First-principles data

Task: estimate the r2SCAN result for YMg15 (P3m1).
Answer: formation energy 0.00 eV per atom

Q: What does r2SCAN give for Ba24Rh(BO3)8P7 (P-3m1)?
A: The formation energy is -2.45 eV per atom.

Q: What does r2SCAN give for HfTiN2 (P63/mmc)?
A: The formation energy is -1.88 eV per atom.

Task: estimate the PBEsol result for Nd3SbTe3 (P2_13).
Answer: formation energy -1.41 eV per atom

Q: What does HSE06+D3 give for Sn3Sb2O8F2 (P2_1/c)?
A: The formation energy is -1.75 eV per atom.

Q: What does r2SCAN give for Ir4Hg2Al3 (I4/mmm)?
A: The formation energy is -0.58 eV per atom.

Task: estimate the r2SCAN result for Pd3Pb3Bi4 (P4/m).
Answer: formation energy -0.18 eV per atom

Q: What does r2SCAN+rVV10 give for BaScSi3 (P6/mmm)?
A: The formation energy is -0.42 eV per atom.

Q: What does HSE06+D3 give for HgPt17S36 (P-3m1)?
A: The formation energy is -0.37 eV per atom.

Task: estimate the HSE06 result for AgScHfSe4 (Pm).
Answer: formation energy -1.39 eV per atom

Task: estimate the r2SCAN result for LiAlSi2C3 (Cmc2_1).
Answer: formation energy -0.15 eV per atom

Q: What does r2SCAN give for LaAg2Cd8In (I4_1/amd)?
A: The formation energy is -0.21 eV per atom.

Task: estimate the r2SCAN result for LiAlSi2As4 (Pmn21).
Answer: formation energy -0.34 eV per atom

Q: What does r2SCAN give for Tm4Ir3Pt9 (Pm-3m)?
A: The formation energy is -1.01 eV per atom.

Task: estimate the r2SCAN result for tungstic oxide (P-3m1).
Answer: formation energy -2.31 eV per atom
When WO3 (P21/c) is measured, the formation enthalpy is -842.9 kJ/mol, or -2.184 eV/atom.

Q: What does r2SCAN give for La4Ta11VO36 (P1)?
A: The formation energy is -3.27 eV per atom.